LiIn2AsS2 (I-4m2, No. 119) / DFT-PBEsol / mean atomic volume: 24 Å³ per atom
PbP2O6 (C2/m, No. 12) / HSEsol / mean atomic volume: 15 Å³ per atom [lab value: PbP2O6 (P21/c): volume 13.91 Å³/atom (diffraction)]
Mg3Te2S (Cc), at 1.5 GPa / vdW-DF-cx / mean atomic volume: 29 Å³ per atom
Ca2MgN2 (C2/m), +0.5% biaxial strain in the (001) plane / DFT-PBEsol / mean atomic volume: 17 Å³ per atom
SiAs (R-3m, No. 166) / r2SCAN+D3(BJ) / mean atomic volume: 23 Å³ per atom
GaAsSiTe (P3m1, No. 156) / rev-vdW-DF2 / mean atomic volume: 26 Å³ per atom
ordered Mg0.75Zn0.25Se (Amm2, No. 38), -2% biaxial strain parallel to (010) / CHGNet 0.3.0 (machine-learned potential) / mean atomic volume: 27 Å³ per atom
Sn3Si6C (Imm2) / DFT-PBEsol / mean atomic volume: 22 Å³ per atom
Cd5MgS4Te2 (P3m1, No. 156) / M06-SX / mean atomic volume: 28 Å³ per atom
RhPt5 (Cmmm, No. 65), -1.5% biaxial strain parallel to (010) / DFT-r2SCAN / mean atomic volume: 15 Å³ per atom
Hf2GaC (P63/mmc, No. 194) / SevenNet-0 (machine-learned potential) / mean atomic volume: 17 Å³ per atom
BePbSb2 (I-42d, No. 122), +2% biaxial strain parallel to (100) / HSEsol / mean atomic volume: 29 Å³ per atom